First-principles data

Formula	Symmetry	Case	Method	V/N [A^3/atom]	experiment
SnCd₃SeTe₃	#160	-	PET-OMAD-S (machine-learned potential)	35.0	-
YbPt	#221	(111) in-plane biaxial strain of -1.2%	HSE06 hybrid DFT	20.9	unstrained YbPt (Pnma): volume = 20.63 Å³/atom (diffraction)
Ca₃MgB₁₆	#6	-	GGA-PBEsol	9.5	-
DyRu₂BP	#63	(001) in-plane biaxial strain of -1.5%	HSE06 hybrid DFT	14.5	-
NbWRu₂Ni₂	#44	-	SevenNet-0 (machine-learned potential)	13.9	-
VCu₃	#221	-	r2SCAN+rVV10	12.5	-
CdHfF₆	#123	ordered P4/mmm structure with 67% unlike-atom pairs	PET-OMAD-S (machine-learned potential)	18.9	-
Y₂IrZn	#123	-	r2SCAN+rVV10	21.0	-
InGa₂Al₃As₆	#156	-	WC	23.8	-
SrCaIrPtSn4	Amm2	-	HSE06 hybrid DFT	23.4	-
ordered HfS₁.₂Te₀.₈	#156	(0001) in-plane biaxial strain of +0.75%	rev-vdW-DF2	25.4	-
C₃₀H₃₆Br₂N₂S₄	#2	-	HSE06+D3	10.8	-
ZnAl2O4 spinel	Fd-3m	-	HSE06 hybrid DFT	9.5	volume = 9.46 Å³/atom (diffraction)
Li₂NiPbO₄	#10	-	r2SCAN meta-GGA	10.4	-
monoclinic ZnWO₄	-	+1% uniaxial deformation along [001]	GGA-PBEsol	11.0	unstrained ZnWO4 (P2/c): volume = 11.03 Å³/atom (diffraction)
C₄H₁₁NO₂S	#31	-	SevenNet-0+D3(BJ) (machine-learned potential)	8.3	volume = 8.89 Å³/atom (100 K, diffraction)